Computed values

- AlGaIn2S5O in Cm: SevenNet-l3i5 (machine-learned potential) cell volume per atom 20.0 Å3/atom
- Al4InN5 in R-3m: PBEsol cell volume per atom 9.1 Å3/atom
- cubic perovskite barium titanate: PBE+SOC cell volume per atom 13.1 Å3/atom [lab value: volume 12.89 Å³/atom (diffraction)]
- CdSTe4 in Pmn21: MACE-MPA-0 (machine-learned potential) cell volume per atom 32.8 Å3/atom
- AlB2-type yttrium diboride, +1.5% uniaxial deformation along [1-100]: PET-OMAD-S (machine-learned potential) cell volume per atom 12.0 Å3/atom [lab value: unstrained YB2 (P6/mmm): volume 12.12 Å³/atom (diffraction)]
- WTiSi4 in Amm2, biaxial ε∥ = -2.4%, (001) plane: r2SCAN cell volume per atom 13.7 Å3/atom
- CdSnO2 in P4mm: PBE+D3(BJ)+U cell volume per atom 17.0 Å3/atom
- B2 YMg: r2SCAN cell volume per atom 27.7 Å3/atom [lab value: volume 27.20 Å³/atom (diffraction)]
- BiBa4Sb in Cmcm: MACE-MPA-0 (machine-learned potential) cell volume per atom 44.6 Å3/atom
- SnGeSi in Cm, biaxial ε∥ = +0.8%, (100) plane: PET-OMat-S (machine-learned potential) cell volume per atom 26.7 Å3/atom
- Zr2CoNaF11 in C2/m: PBEsol cell volume per atom 14.1 Å3/atom [lab value: volume 13.98 Å³/atom (293 K, diffraction)]
- aluminum phosphate in P6_3mc, biaxial ε∥ = -2.4%, (0001) plane: PBE+D4 cell volume per atom 17.4 Å3/atom [lab value: unstrained AlPO4 (P3121): volume 12.89 Å³/atom (diffraction)]
- Mn8LiNa3O16 in Pm: PBE+U cell volume per atom 10.5 Å3/atom
- Cu in Fm-3m: PBE cell volume per atom 12.1 Å3/atom [lab value: volume 11.81 Å³/atom (diffraction)]
- gallium arsenide: PBE cell volume per atom 23.8 Å3/atom [lab value: volume 22.59 Å³/atom (diffraction)]
- Al8C3Si3 in Cm, +3% biaxial strain in the (001) plane: PBEsol cell volume per atom 15.1 Å3/atom
- Nb3Rh in Pm-3n: PBE cell volume per atom 17.2 Å3/atom [lab value: volume 16.73 Å³/atom (diffraction)]
- Al2YLaS6 in R32, biaxial ε∥ = -2.4%, (0001) plane: CHGNet 0.3.0 (machine-learned potential) cell volume per atom 20.0 Å3/atom
- GaCuF4 in Cmmm: PBE cell volume per atom 13.2 Å3/atom
- CdAl2SnO6 in P-6m2: LDA cell volume per atom 11.9 Å3/atom
- Pb4HgNi in I422: PBEsol cell volume per atom 24.6 Å3/atom
- RbFeCrF6 in Imma: PBE+U cell volume per atom 16.2 Å3/atom
- Mn2CuScS4 in P4/mmm: PBE cell volume per atom 16.1 Å3/atom
- LaScO3 in R-3c: r2SCAN cell volume per atom 13.3 Å3/atom [lab value: LaScO3 (Pnma): volume 13.31 Å³/atom (diffraction)]